Simulation summary

| crystal | space group | theory | remark | transverse sound velocity vt of the polycrystalline aggregate [km s⁻¹] | θD from elastic constants [K] | observed |
|---|---|---|---|---|---|---|
| Si-III | - | vdW-DF-C09 | - | 4.861 | 604.5 | Debye temperature = 517 K (polycrystal, calorimetric, low-temperature heat capacity); Si (Fd-3m): transverse speed of sound = 5.5 km/s |
| γ-N₄Si₃ | - | CHGNet 0.3.0 (machine-learned potential) | - | 6.020 | 978.8 | transverse speed of sound = 7.84 km/s (cubic spinel (gamma), ceramic, Brillouin scattering); N4Si3 (phase not stated): Debye temperature = 1150 K |
| CdMg₂Te₅Zn₂ | Imm2 | PBEsol | - | 1.784 | 189.2 | - |
| N₂NbTi | Pmm2 | PBEsol | - | 5.189 | 793.0 | - |
| CaSr | Pmma | PBEsol | - | 1.915 | 176.5 | - |
| CGeSn₂ | P-4m2 | PBEsol | - | 2.537 | 302.1 | - |
| GeHfO₄ | Cmmm | PBEsol | - | 3.808 | 569.5 | - |
| CrN₃NbV | P-62m | PET-OMat-S (machine-learned potential) | - | 4.454 | 685.4 | - |
| rutile-type CoF₂ | - | r²SCAN | - | 2.796 | 415.1 | transverse speed of sound = 2.866 km/s (rutile, 298 K, isotropic Hill average from single-crystal elastic constants, ultrasonic pulse), Debye temperature = 422.5 K (rutile, 298 K, from elastic constants, from Hill average sound velocities at room temperature, ultrasonic pulse) |
| BrPbS₂Sb | C2/m | r²SCAN+rVV10 | - | 1.500 | 164.6 | - |
| Cd₃SSeTe | P3m1 | PBE | doubtful: the k-mesh, or the interpolation on it, may be too coarse | 1.499 | 161.0 | - |
| BeS₂Sn | Cm | PBE+D3(BJ) | - | 2.139 | 261.5 | - |